crystal, space group, system, functional, result, observed
ordered Ga0.75Al1.25O3, Cm, -, "r²SCAN, harmonic", "softest optical mode frequency at the Γ point (r2SCAN, negative for an unstable mode) 87 cm⁻¹; r2SCAN maximum zone-center phonon frequency without the nonanalytic correction 863 cm⁻¹; r2SCAN frequency of the softest cell-doubling mode (imaginary shown as negative) 62 cm⁻¹; wavenumber of the largest imaginary mode at the r²SCAN level (written as negative, 0 if absent) 0 cm⁻¹; ω_max (r2SCAN) 890 cm⁻¹; ⟨ωph⟩ (r2SCAN) 459 cm⁻¹", -
marcasite-type ruthenium diantimonide, Pnnm, element: Sb, "r²SCAN+rVV10, harmonic", "softest optical mode frequency at the Γ point (r2SCAN, negative for an unstable mode) 94 cm⁻¹; r2SCAN maximum zone-center phonon frequency without the nonanalytic correction 249 cm⁻¹; r2SCAN frequency of the softest cell-doubling mode (imaginary shown as negative) 60 cm⁻¹; wavenumber of the largest imaginary mode at the r²SCAN level (written as negative, 0 if absent) 0 cm⁻¹; ω_max (r2SCAN) 263 cm⁻¹; ⟨ωph⟩ (r2SCAN) 166 cm⁻¹", -
barium orthotellurate, P21/c, -, "r²SCAN, harmonic", "softest optical mode frequency at the Γ point (r2SCAN, negative for an unstable mode) 34 cm⁻¹; r2SCAN maximum zone-center phonon frequency without the nonanalytic correction 682 cm⁻¹; r2SCAN frequency of the softest cell-doubling mode (imaginary shown as negative) 20 cm⁻¹; wavenumber of the largest imaginary mode at the r²SCAN level (written as negative, 0 if absent) 0 cm⁻¹; ω_max (r2SCAN) 685 cm⁻¹; ⟨ωph⟩ (r2SCAN) 286 cm⁻¹", -
LaBiTh2O4, P4/nmm, -, "r²SCAN, harmonic", "softest optical mode frequency at the Γ point (r2SCAN, negative for an unstable mode) 31 cm⁻¹; r2SCAN maximum zone-center phonon frequency without the nonanalytic correction 575 cm⁻¹; r2SCAN frequency of the softest cell-doubling mode (imaginary shown as negative) 14 cm⁻¹; wavenumber of the largest imaginary mode at the r²SCAN level (written as negative, 0 if absent) 0 cm⁻¹; ω_max (r2SCAN) 575 cm⁻¹; ⟨ωph⟩ (r2SCAN) 238 cm⁻¹", -
CaMnB4, Pbam, -, "r²SCAN, harmonic", "softest optical mode frequency at the Γ point (r2SCAN, negative for an unstable mode) 159 cm⁻¹; r2SCAN maximum zone-center phonon frequency without the nonanalytic correction 907 cm⁻¹; r2SCAN frequency of the softest cell-doubling mode (imaginary shown as negative) 94 cm⁻¹; wavenumber of the largest imaginary mode at the r²SCAN level (written as negative, 0 if absent) 0 cm⁻¹; ω_max (r2SCAN) 907 cm⁻¹; ⟨ωph⟩ (r2SCAN) 496 cm⁻¹", -
Ra2Pd2Au, Cmce, -, "r²SCAN, harmonic", "softest optical mode frequency at the Γ point (r2SCAN, negative for an unstable mode) 36 cm⁻¹; r2SCAN maximum zone-center phonon frequency without the nonanalytic correction 153 cm⁻¹; r2SCAN frequency of the softest cell-doubling mode (imaginary shown as negative) 22 cm⁻¹; wavenumber of the largest imaginary mode at the r²SCAN level (written as negative, 0 if absent) 0 cm⁻¹; ω_max (r2SCAN) 153 cm⁻¹; ⟨ωph⟩ (r2SCAN) 73 cm⁻¹", -
thiospinel CuTi2S4, -, element: Cu, "r²SCAN, harmonic", "softest optical mode frequency at the Γ point (r2SCAN, negative for an unstable mode) 117 cm⁻¹; r2SCAN maximum zone-center phonon frequency without the nonanalytic correction 404 cm⁻¹; r2SCAN frequency of the softest cell-doubling mode (imaginary shown as negative) 65 cm⁻¹; wavenumber of the largest imaginary mode at the r²SCAN level (written as negative, 0 if absent) 0 cm⁻¹; ω_max (r2SCAN) 412 cm⁻¹; ⟨ωph⟩ (r2SCAN) 226 cm⁻¹", -
PtGa, Pnma, -, "r²SCAN, harmonic", "softest optical mode frequency at the Γ point (r2SCAN, negative for an unstable mode) 27 cm⁻¹; r2SCAN maximum zone-center phonon frequency without the nonanalytic correction 222 cm⁻¹; r2SCAN frequency of the softest cell-doubling mode (imaginary shown as negative) 12 cm⁻¹; wavenumber of the largest imaginary mode at the r²SCAN level (written as negative, 0 if absent) 0 cm⁻¹; ω_max (r2SCAN) 222 cm⁻¹; ⟨ωph⟩ (r2SCAN) 136 cm⁻¹", -
sodium peroxide, P-62m, -, "r²SCAN, harmonic", "softest optical mode frequency at the Γ point (r2SCAN, negative for an unstable mode) 163 cm⁻¹; r2SCAN maximum zone-center phonon frequency without the nonanalytic correction 861 cm⁻¹; r2SCAN frequency of the softest cell-doubling mode (imaginary shown as negative) 103 cm⁻¹; wavenumber of the largest imaginary mode at the r²SCAN level (written as negative, 0 if absent) 0 cm⁻¹; ω_max (r2SCAN) 863 cm⁻¹; ⟨ωph⟩ (r2SCAN) 290 cm⁻¹", "highest zone-centre phonon 793 cm⁻¹ (powder, Raman spectroscopy)"
beta-zinc pyrophosphate, C2/m, -, "r²SCAN, harmonic", "softest optical mode frequency at the Γ point (r2SCAN, negative for an unstable mode) 78 cm⁻¹; r2SCAN maximum zone-center phonon frequency without the nonanalytic correction 1121 cm⁻¹; r2SCAN frequency of the softest cell-doubling mode (imaginary shown as negative) -59 cm⁻¹; wavenumber of the largest imaginary mode at the r²SCAN level (written as negative, 0 if absent) -59 cm⁻¹; ω_max (r2SCAN) 1223 cm⁻¹", -
NaCl-type manganese mononitride, -, -, "r²SCAN, harmonic", "softest optical mode frequency at the Γ point (r2SCAN, negative for an unstable mode) 431 cm⁻¹; r2SCAN maximum zone-center phonon frequency without the nonanalytic correction 437 cm⁻¹; r2SCAN frequency of the softest cell-doubling mode (imaginary shown as negative) 162 cm⁻¹; wavenumber of the largest imaginary mode at the r²SCAN level (written as negative, 0 if absent) 0 cm⁻¹; ω_max (r2SCAN) 552 cm⁻¹; ⟨ωph⟩ (r2SCAN) 321 cm⁻¹", -
Ni4SiB, P-6, -, "r²SCAN, harmonic", "softest optical mode frequency at the Γ point (r2SCAN, negative for an unstable mode) 22 cm⁻¹; r2SCAN maximum zone-center phonon frequency without the nonanalytic correction 668 cm⁻¹; r2SCAN frequency of the softest cell-doubling mode (imaginary shown as negative) -67 cm⁻¹; wavenumber of the largest imaginary mode at the r²SCAN level (written as negative, 0 if absent) -67 cm⁻¹; ω_max (r2SCAN) 671 cm⁻¹", -
Pd2CuGa, I4/mmm, -, "r²SCAN, harmonic", "softest optical mode frequency at the Γ point (r2SCAN, negative for an unstable mode) 114 cm⁻¹; r2SCAN maximum zone-center phonon frequency without the nonanalytic correction 217 cm⁻¹; r2SCAN frequency of the softest cell-doubling mode (imaginary shown as negative) -29 cm⁻¹; wavenumber of the largest imaginary mode at the r²SCAN level (written as negative, 0 if absent) -29 cm⁻¹; ω_max (r2SCAN) 237 cm⁻¹", -
BiMg30O32, P4/mmm, -, "harmonic phonons (r²SCAN, with PBEsol's Born charges)", "softest optical mode frequency at the Γ point (r2SCAN, negative for an unstable mode) 117 cm⁻¹; r2SCAN maximum zone-center phonon frequency without the nonanalytic correction 656 cm⁻¹; r2SCAN frequency of the softest cell-doubling mode (imaginary shown as negative) 93 cm⁻¹; wavenumber of the largest imaginary mode at the r²SCAN level (written as negative, 0 if absent) 0 cm⁻¹; ω_max (r2SCAN) 710 cm⁻¹; ⟨ωph⟩ (r2SCAN) 386 cm⁻¹", -
BiSb7O19, Pc, -, "r²SCAN, harmonic", "softest optical mode frequency at the Γ point (r2SCAN, negative for an unstable mode) 21 cm⁻¹; r2SCAN maximum zone-center phonon frequency without the nonanalytic correction 863 cm⁻¹; r2SCAN frequency of the softest cell-doubling mode (imaginary shown as negative) 16 cm⁻¹; wavenumber of the largest imaginary mode at the r²SCAN level (written as negative, 0 if absent) 0 cm⁻¹; ω_max (r2SCAN) 895 cm⁻¹; ⟨ωph⟩ (r2SCAN) 392 cm⁻¹", -
Ru3OsGa4Al4, P4mm, -, "r²SCAN, harmonic", "softest optical mode frequency at the Γ point (r2SCAN, negative for an unstable mode) 80 cm⁻¹; r2SCAN maximum zone-center phonon frequency without the nonanalytic correction 395 cm⁻¹; r2SCAN frequency of the softest cell-doubling mode (imaginary shown as negative) 41 cm⁻¹; wavenumber of the largest imaginary mode at the r²SCAN level (written as negative, 0 if absent) 0 cm⁻¹; ω_max (r2SCAN) 395 cm⁻¹; ⟨ωph⟩ (r2SCAN) 225 cm⁻¹", -
Ca5Si2N6, C2/m, -, "r²SCAN, harmonic", "softest optical mode frequency at the Γ point (r2SCAN, negative for an unstable mode) 73 cm⁻¹; r2SCAN maximum zone-center phonon frequency without the nonanalytic correction 846 cm⁻¹; r2SCAN frequency of the softest cell-doubling mode (imaginary shown as negative) 31 cm⁻¹; wavenumber of the largest imaginary mode at the r²SCAN level (written as negative, 0 if absent) 0 cm⁻¹; ω_max (r2SCAN) 907 cm⁻¹; ⟨ωph⟩ (r2SCAN) 389 cm⁻¹", -
Li4ZnGa2, R-3m, -, "r²SCAN, harmonic", "softest optical mode frequency at the Γ point (r2SCAN, negative for an unstable mode) 93 cm⁻¹; r2SCAN maximum zone-center phonon frequency without the nonanalytic correction 407 cm⁻¹; r2SCAN frequency of the softest cell-doubling mode (imaginary shown as negative) 59 cm⁻¹; wavenumber of the largest imaginary mode at the r²SCAN level (written as negative, 0 if absent) 0 cm⁻¹; ω_max (r2SCAN) 420 cm⁻¹; ⟨ωph⟩ (r2SCAN) 235 cm⁻¹", -
Sc2AsS, R-3m, -, "r²SCAN, harmonic", "softest optical mode frequency at the Γ point (r2SCAN, negative for an unstable mode) 186 cm⁻¹; r2SCAN maximum zone-center phonon frequency without the nonanalytic correction 296 cm⁻¹; r2SCAN frequency of the softest cell-doubling mode (imaginary shown as negative) 92 cm⁻¹; wavenumber of the largest imaginary mode at the r²SCAN level (written as negative, 0 if absent) 0 cm⁻¹; ω_max (r2SCAN) 296 cm⁻¹; ⟨ωph⟩ (r2SCAN) 204 cm⁻¹", -
LiLa2AuO6, P21/c, element: Au, "r²SCAN, harmonic", "softest optical mode frequency at the Γ point (r2SCAN, negative for an unstable mode) 74 cm⁻¹; r2SCAN maximum zone-center phonon frequency without the nonanalytic correction 615 cm⁻¹; r2SCAN frequency of the softest cell-doubling mode (imaginary shown as negative) 55 cm⁻¹; wavenumber of the largest imaginary mode at the r²SCAN level (written as negative, 0 if absent) 0 cm⁻¹; ω_max (r2SCAN) 654 cm⁻¹; ⟨ωph⟩ (r2SCAN) 318 cm⁻¹", -
Mn8FeGe7N16, P-4, -, "r²SCAN, harmonic", "softest optical mode frequency at the Γ point (r2SCAN, negative for an unstable mode) 110 cm⁻¹; r2SCAN maximum zone-center phonon frequency without the nonanalytic correction 752 cm⁻¹; r2SCAN frequency of the softest cell-doubling mode (imaginary shown as negative) 64 cm⁻¹; ω_max (r2SCAN) 752 cm⁻¹; ⟨ωph⟩ (r2SCAN) 392 cm⁻¹; band-edge frequency ratio f_upper/f_lower of the first phononic bandgap calculated with r2SCAN (1 if no gap exists) 1.06", -
Na3MgP, P4/nmm, -, "r²SCAN, harmonic", "softest optical mode frequency at the Γ point (r2SCAN, negative for an unstable mode) 50 cm⁻¹; r2SCAN maximum zone-center phonon frequency without the nonanalytic correction 361 cm⁻¹; r2SCAN frequency of the softest cell-doubling mode (imaginary shown as negative) 19 cm⁻¹; wavenumber of the largest imaginary mode at the r²SCAN level (written as negative, 0 if absent) 0 cm⁻¹; ω_max (r2SCAN) 368 cm⁻¹; ⟨ωph⟩ (r2SCAN) 156 cm⁻¹", -
PdPtBe4, F222, element: Be, "r²SCAN, harmonic", "softest optical mode frequency at the Γ point (r2SCAN, negative for an unstable mode) 146 cm⁻¹; r2SCAN maximum zone-center phonon frequency without the nonanalytic correction 550 cm⁻¹; r2SCAN frequency of the softest cell-doubling mode (imaginary shown as negative) 84 cm⁻¹; wavenumber of the largest imaginary mode at the r²SCAN level (written as negative, 0 if absent) 0 cm⁻¹; ω_max (r2SCAN) 581 cm⁻¹; ⟨ωph⟩ (r2SCAN) 332 cm⁻¹", -
Mg5Al16O3, I4/mmm, -, "r²SCAN, harmonic", "softest optical mode frequency at the Γ point (r2SCAN, negative for an unstable mode) -56 cm⁻¹; r2SCAN maximum zone-center phonon frequency without the nonanalytic correction 547 cm⁻¹; r2SCAN frequency of the softest cell-doubling mode (imaginary shown as negative) -56 cm⁻¹; wavenumber of the largest imaginary mode at the r²SCAN level (written as negative, 0 if absent) -56 cm⁻¹; ω_max (r2SCAN) 642 cm⁻¹", -
CeCmO4, P4/mmm, -, "r²SCAN, harmonic", "softest optical mode frequency at the Γ point (r2SCAN, negative for an unstable mode) 125 cm⁻¹; r2SCAN maximum zone-center phonon frequency without the nonanalytic correction 570 cm⁻¹; r2SCAN frequency of the softest cell-doubling mode (imaginary shown as negative) 67 cm⁻¹; wavenumber of the largest imaginary mode at the r²SCAN level (written as negative, 0 if absent) 0 cm⁻¹; ω_max (r2SCAN) 583 cm⁻¹; ⟨ωph⟩ (r2SCAN) 291 cm⁻¹", -
Tl3PbZrTe4I, P41, -, "r²SCAN+rVV10, harmonic", "softest optical mode frequency at the Γ point (r2SCAN, negative for an unstable mode) 9 cm⁻¹; r2SCAN maximum zone-center phonon frequency without the nonanalytic correction 167 cm⁻¹; r2SCAN frequency of the softest cell-doubling mode (imaginary shown as negative) 12 cm⁻¹; wavenumber of the largest imaginary mode at the r²SCAN level (written as negative, 0 if absent) 0 cm⁻¹; ω_max (r2SCAN) 181 cm⁻¹; ⟨ωph⟩ (r2SCAN) 74 cm⁻¹", -
Tb4FeCr3O12, P-1, element: Tb, "harmonic phonons (r²SCAN+rVV10, with PBEsol+U's Born charges)", "softest optical mode frequency at the Γ point (r2SCAN, negative for an unstable mode) 90 cm⁻¹; r2SCAN maximum zone-center phonon frequency without the nonanalytic correction 698 cm⁻¹; r2SCAN frequency of the softest cell-doubling mode (imaginary shown as negative) 70 cm⁻¹; wavenumber of the largest imaginary mode at the r²SCAN level (written as negative, 0 if absent) 0 cm⁻¹; ω_max (r2SCAN) 701 cm⁻¹; ⟨ωph⟩ (r2SCAN) 356 cm⁻¹", -
Rb4Hf2(O2)F10, C2/m, element: O, "r²SCAN+rVV10, harmonic", "softest optical mode frequency at the Γ point (r2SCAN, negative for an unstable mode) 43 cm⁻¹; r2SCAN maximum zone-center phonon frequency without the nonanalytic correction 880 cm⁻¹; r2SCAN frequency of the softest cell-doubling mode (imaginary shown as negative) 32 cm⁻¹; wavenumber of the largest imaginary mode at the r²SCAN level (written as negative, 0 if absent) 0 cm⁻¹; ω_max (r2SCAN) 880 cm⁻¹; ⟨ωph⟩ (r2SCAN) 248 cm⁻¹", -
LuGaO3, P63cm, -, "r²SCAN, harmonic", "softest optical mode frequency at the Γ point (r2SCAN, negative for an unstable mode) 76 cm⁻¹; r2SCAN maximum zone-center phonon frequency without the nonanalytic correction 720 cm⁻¹; r2SCAN frequency of the softest cell-doubling mode (imaginary shown as negative) 50 cm⁻¹; wavenumber of the largest imaginary mode at the r²SCAN level (written as negative, 0 if absent) 0 cm⁻¹; ω_max (r2SCAN) 720 cm⁻¹; ⟨ωph⟩ (r2SCAN) 347 cm⁻¹", -
Na2LiTaNb2O6, P-6m2, -, "r²SCAN, harmonic", "softest optical mode frequency at the Γ point (r2SCAN, negative for an unstable mode) 29 cm⁻¹; r2SCAN maximum zone-center phonon frequency without the nonanalytic correction 710 cm⁻¹; r2SCAN frequency of the softest cell-doubling mode (imaginary shown as negative) -19 cm⁻¹; wavenumber of the largest imaginary mode at the r²SCAN level (written as negative, 0 if absent) -19 cm⁻¹; ω_max (r2SCAN) 710 cm⁻¹", -
BaS9, P1, element: Ba, "r²SCAN, harmonic", "softest optical mode frequency at the Γ point (r2SCAN, negative for an unstable mode) 33 cm⁻¹; r2SCAN maximum zone-center phonon frequency without the nonanalytic correction 479 cm⁻¹; r2SCAN frequency of the softest cell-doubling mode (imaginary shown as negative) 2 cm⁻¹; wavenumber of the largest imaginary mode at the r²SCAN level (written as negative, 0 if absent) 0 cm⁻¹; ω_max (r2SCAN) 485 cm⁻¹; ⟨ωph⟩ (r2SCAN) 209 cm⁻¹", -
aluminum nitride, -, -, "r²SCAN, harmonic", "softest optical mode frequency at the Γ point (r2SCAN, negative for an unstable mode) 250 cm⁻¹; r2SCAN maximum zone-center phonon frequency without the nonanalytic correction 740 cm⁻¹; r2SCAN frequency of the softest cell-doubling mode (imaginary shown as negative) 181 cm⁻¹; wavenumber of the largest imaginary mode at the r²SCAN level (written as negative, 0 if absent) 0 cm⁻¹; ω_max (r2SCAN) 924 cm⁻¹; ⟨ωph⟩ (r2SCAN) 532 cm⁻¹", "AlN (F-43m): highest zone-centre phonon 646 cm⁻¹ (film, infrared spectroscopic ellipsometry)"